Calculated properties

According to MACE-MPA-0 (machine-learned potential), monoclinic FeZn₅O₆ (space group Cm, no. 8) has an atomic volume of 12.6 Å3/atom.
At the GGA-PBE level, tetragonal CsLaHf₂O₆ (space group P4/mmm, no. 123) shows a formation enthalpy of -3.23 eV atom⁻¹.
According to HSEsol, a free-standing 2D crystal of GeSb₂Se₂Te₂ (strained +1.2% along both in-plane axes) (remark: doubtful) has an IP of 4.72 eV.
According to vdW-DF-C09, cubic HfNF (space group F4̄3m, no. 216) has an electron band mass of 1.08 m0.
At the AM05 level, monoclinic Ge₅Si₃ (space group Cm, no. 8) (uniaxial strain ∥ [010]: -3%) shows a strain energy per atom of 9.310 meV/atom and a longitudinal stress in uniaxial tension (+) or compression (−) of -4.466 GPa.
According to PET-OMat-S (machine-learned potential), tetragonal CuGeSeTe (space group P4/mmm, no. 123) has an atomic volume of 21.6 Å3/atom.
At the SevenNet-0 (machine-learned potential) level, tetragonal Ba₂SnTiO₆ (space group P4mm, no. 99) shows a total-energy difference E − E_Amm2 of -1.83 meV/atom.
At the GGA-PBEsol level, hcp La (under biaxial strain of +0.8% in the (0001) plane) shows a lattice strain perpendicular to the (0001) planes of -0.571 %.
At the LDA level, monoclinic W₄S₅Se₃ (space group Pm, no. 6) (ordered Pm structure with 55% unlike-atom pairs) (remark: doubtful: it includes the strain energy of another functional's geometry) shows a total energy minus that of the Pm configuration in which 35% of pairs are unlike of -6.998 meV/atom.
According to HSE06, tetragonal CdSnSe₂ (space group P4mm, no. 99) has a computed bandgap energy of 0.00 eV.
At the HSE06@PBE level, trigonal Na₃Li₃Sb₂ (space group P3m1, no. 156) (lattice fixed to that of Na₃Li₃As₂) shows a computed bandgap energy of 1.26 eV.
According to GGA-PBE, orthorhombic Zr₅Fe₂B₂C₅ (space group Cmmm, no. 65) has a highest spin magnetic moment among all atomic sites of 0.000 Bohr magnetons.
At the PET-OMat-S (machine-learned potential) level, tetragonal CuInSn (space group I4mm, no. 107) (remark: without LO-TO splitting) shows a maximum zone-center phonon frequency (no LO-TO splitting) of 115 cm^-1.
At the SevenNet-l3i5 (machine-learned potential) level, monoclinic CoNiF₄ (space group P2₁/c, no. 14) (uniaxial strain ∥ [010]: -1.5%) shows a strain energy per atom of 0.424 meV/atom and a longitudinal stress in uniaxial tension (+) or compression (−) of -0.746 GPa.
At the SCAN level, a free-standing 2D crystal of WTe₂ shows an EA of 3.60 eV.
According to PBE0@PBE, tetragonal YInN₂ (space group P4̄m2, no. 115) has a computed lowest direct bandgap of 3.086 eV.
According to r²SCAN, hexagonal TaN (space group P6₃mc, no. 186) has an atomic volume of 12.9 Å3/atom. In experiments on TaN (P6/mmm), the volume is 11.28 Å³/atom (diffraction).
At the PET-OMAD-S (machine-learned potential) level, Sn4Ge3C (space group Pm) shows an atomic volume of 25.0 Å3/atom.
At the LDA level, monoclinic GaGeSiO₆ (space group P2, no. 3) (under biaxial strain of +1.5% in the (010) plane) shows a first-shell Si bond distance (max.) of 1.616 Å and a lattice strain perpendicular to the (010) planes of -2.186 %.
According to HSE06@PBE, hexagonal Na₃LiS₄ (space group P6̄m2, no. 187) (uniaxial strain ∥ [0001]: -3%) has a computed bandgap energy of 2.37 eV.
According to GGA-PBEsol, a free-standing 2D crystal of BiAsS₃ (lattice fixed to that of BiSbS₃) has a computed lowest direct bandgap of 0.815 eV.
At the SevenNet-l3i5+D3(BJ) (machine-learned potential) level, In5Al3P4As4 (space group Cm) shows a formation enthalpy of -0.29 eV atom⁻¹.
At the PW91 level, orthorhombic RbLuSeTe (space group Pmm2, no. 25) (remark: doubtful: it includes the strain energy of another functional's geometry) shows a formation enthalpy of -1.34 eV atom⁻¹.
According to r²SCAN, orthorhombic AlBN₂ (space group Pmmn, no. 59) has a computed bandgap energy of 3.97 eV.